First-principles data

Q: What does PET-OMat-S (machine-learned potential) give for alpha-LiAlO2 (space group R-3m) (remark: without LO-TO splitting)?
A: The highest phonon wavenumber at q = 0 (without LO–TO splitting) is 698 cm^-1.

Q: What does AM05 give for hcp cadmium (remark: without LO-TO splitting)?
A: The highest phonon wavenumber at q = 0 (without LO–TO splitting) is 96 cm^-1.

Q: What does PBEsol give for rutile manganese(II) fluoride (space group #136) (+3.6% biaxial strain in the (001) plane) (remark: not the ground state; without LO-TO splitting)?
A: The highest phonon wavenumber at q = 0 (without LO–TO splitting) is 428 cm^-1.
When unstrained MnF2 (P42/mnm) is measured, the highest zone-centre phonon is 476 cm⁻¹ (polarized Raman scattering at room temperature).

Q: What does PET-MAD-S 1.6 (machine-learned potential) give for Pb3Si3N8 (space group #166) (remark: without LO-TO splitting)?
A: The highest phonon wavenumber at q = 0 (without LO–TO splitting) is 788 cm^-1.

Task: estimate the SevenNet-0 (machine-learned potential) result for InScO3 (space group P3m1) (on the lattice of LaScO3) (remark: without LO-TO splitting).
Answer: highest phonon wavenumber at q = 0 (without LO–TO splitting) 579 cm^-1

Task: estimate the MACE-MPA-0 (machine-learned potential) result for Cd2Au (space group I4/mcm) (remark: without LO-TO splitting).
Answer: highest phonon wavenumber at q = 0 (without LO–TO splitting) 162 cm^-1

Q: What does WC give for lutetium tantalate (space group #65) (remark: without LO-TO splitting)?
A: The highest phonon wavenumber at q = 0 (without LO–TO splitting) is 812 cm^-1.

Q: What does PBEsol give for CdZn5STe5 (space group #156) (remark: without LO-TO splitting)?
A: The highest phonon wavenumber at q = 0 (without LO–TO splitting) is 306 cm^-1.

Q: What does PET-OMat-S (machine-learned potential) give for NbZrV2Si4 (space group #25) (remark: without LO-TO splitting)?
A: The highest phonon wavenumber at q = 0 (without LO–TO splitting) is 405 cm^-1.

Task: estimate the LDA result for indium monotelluride (space group #194) (+1.5% uniaxial strain along [11-20]) (remark: without LO-TO splitting).
Answer: highest phonon wavenumber at q = 0 (without LO–TO splitting) 214 cm^-1

Task: estimate the MEAM (force field) result for B2 LiMg (at 3 GPa) (remark: without LO-TO splitting).
Answer: highest phonon wavenumber at q = 0 (without LO–TO splitting) 290 cm^-1

Q: What does PBE give for TaWN2 (space group #25) (+2% biaxial strain in the (010) plane) (remark: without LO-TO splitting)?
A: The highest phonon wavenumber at q = 0 (without LO–TO splitting) is 556 cm^-1.

Task: estimate the vdW-DF-cx result for VS2 (space group P-3m1) (remark: without LO-TO splitting).
Answer: highest phonon wavenumber at q = 0 (without LO–TO splitting) 438 cm^-1
When it is measured, the highest zone-centre phonon is 390 cm⁻¹ (powder, 5 K, far-infrared absorption in a CsI pellet).

Q: What does PET-OMat-S (machine-learned potential) give for Na5Sr2Bi3 (space group I4/mmm) (remark: without LO-TO splitting)?
A: The highest phonon wavenumber at q = 0 (without LO–TO splitting) is 153 cm^-1.

Q: What does r²SCAN give for YGa2N3 (space group Cmcm) (remark: without LO-TO splitting)?
A: The highest phonon wavenumber at q = 0 (without LO–TO splitting) is 756 cm^-1.

Task: estimate the SevenNet-0 (machine-learned potential) result for lead titanate (space group #38) (remark: without LO-TO splitting).
Answer: highest phonon wavenumber at q = 0 (without LO–TO splitting) 576 cm^-1
In the lab, PbTiO3 (tetragonal perovskite, P4mm) shows a highest zone-centre phonon of 626.8 cm⁻¹ (ceramic, 300 K, unpolarised Raman).